Calculated properties

CsKNa$_2$Te$_2$ in P4mm, tetragonal, +2.4% equibiaxial strain in (110), other strain components zero
functional: r2SCAN
energy difference ΔE with respect to the unstrained lattice: 5.034 meV per atom
⟨σ$_∥$⟩ (tension positive): 0.820 GPa

MoSiSb in I4mm, tetragonal
functional: TM
heat of formation: -0.13 eV per atom

Al$_4$N$_3$Sb in P3m1, trigonal, 3 GPa
functional: LDA
near-Fermi-level density of states (DOS, window half-width ≈ 0.2 eV): 0.133 states/eV per atom

Zr5TiSn2 in I4/mmm
functional: SevenNet-l3i5 (machine-learned potential)
heat of formation: -0.35 eV per atom

In$_2$Al$_2$PBi$_3$ in P-4m2, tetragonal
functional: r2SCAN
polycrystalline shear modulus in the Voigt-Reuss-Hill approximation: 23.90 GPa
Hill Young's modulus E$_H$: 61.21 GPa
elastic modulus C$_{11}$: 82.03 GPa
elastic modulus C$_{12}$: 21.90 GPa
elastic modulus C$_{13}$: 35.28 GPa
elastic modulus C$_{33}$: 70.08 GPa

Ga$_5$As$_2$Sb$_3$ in R3m, rhombohedral
functional: r²SCAN+D3(BJ)+SOC
computed band gap: 0.00 eV

bismuthinite (Bi$_2$S$_3$), [001] axis strained uniaxially by -1.6%
functional: HSE06+D3(BJ)
volume per atom: 23.4 A^3/atom
expt.: unstrained Bi2S3 (Pnma): volume = 25.35 Å³/atom (diffraction)

Ge$_3$S$_2$Se$_4$ in P3m1, trigonal
functional: LDA
volume per atom: 20.4 A^3/atom

NiPSe$_3$ in C2/m, monoclinic, (001) biaxial strain, ε = +2.4%
functional: HSE12s
remark: not the ground state
computed band gap: 2.09 eV
expt.: unstrained NiPSe3 (C2/m): optical gap = 1.2 eV

CSi$_7$ in Pmm2, orthorhombic
functional: LDA
volume per atom: 16.9 A^3/atom

W$_3$Te$_4$ in P6$_3$/m, hexagonal, [1-100] axis strained uniaxially by -3%
functional: PBEsol
computed band gap: 0.00 eV

PtBiTe in Pmn2$_1$, orthorhombic, [001] axis strained uniaxially by +1.6%
functional: PET-OMAD-S (machine-learned potential)
energy difference ΔE with respect to the unstrained lattice: 1.377 meV per atom
applied uniaxial stress (σ > 0 for tension): 1.130 GPa

CaRhNiSn$_2$ in I-4m2, tetragonal
functional: r2SCAN
heat of formation: -0.46 eV per atom

TiCuZnGe in Pmmm, orthorhombic
functional: HSE06
volume per atom: 14.3 A^3/atom

GeSi$_3$C$_3$Sn in R3m, rhombohedral
functional: OFR2
volume per atom: 14.0 A^3/atom

MgCdPb4S2Se4 in Cm
functional: HSE06
remark: doubtful: it includes the strain energy of another functional's geometry
E$_{mix}$ (ref. MgPb$_2$SSe$_2$ and CdPb$_2$SSe$_2$, both Cmc21): 0.243 meV per atom

AgZnVO$_4$ in I-4, tetragonal, (100) biaxial strain, ε = -0.8%
functional: PBEsol
computed minimum direct band gap: 2.122 eV

AlAsO$_4$ in P3$_1$21, trigonal
functional: vdW-DF2
heat of formation: -2.21 eV per atom
expt.: formation enthalpy = -2.4721 eV/atom (298.15 K)

CaAuP in P63/mmc
functional: PBEsol
elastic modulus C$_{44}$: 31.42 GPa
VRH Poisson's ratio: 0.289
longitudinal acoustic velocity (polycrystalline average): 4.192 km/s
shear sound speed (polycrystalline): 2.285 km/s
Debye temperature from elastic constants: 278.3 K

La$_5$Ag in P4/mmm, tetragonal, (110) biaxial strain, ε = +3%
functional: PBEsol
near-Fermi-level density of states (DOS, window half-width ≈ 0.2 eV): 1.469 states/eV per atom
energy difference ΔE with respect to the unstrained lattice: 8.419 meV per atom
⟨σ$_∥$⟩ (tension positive): 1.320 GPa

BaCu$_3$O$_4$ in Cmmm, orthorhombic
functional: BEEF-vdW
total magnetic moment per atom: 0.10 Bohr magnetons per atom

high-pressure clinoenstatite (MgSiO$_3$), 2 GPa
functional: PBEsol
volume per atom: 10.0 A^3/atom
expt.: MgSiO3 (Pbca) at ambient pressure: volume = 10.41 Å³/atom (diffraction)

IrZnIn$_2$ in P6$_3$/mmc, hexagonal
functional: PET-OMAD-S (machine-learned potential)
remark: without LO-TO splitting
ω$_{max}$(Γ): 202 cm⁻¹

YAlN$_2$ in P3m1, trigonal
functional: MACE-MPA-0 (machine-learned potential)
lowest zone-center optical phonon frequency (negative if imaginary): 145.0 cm⁻¹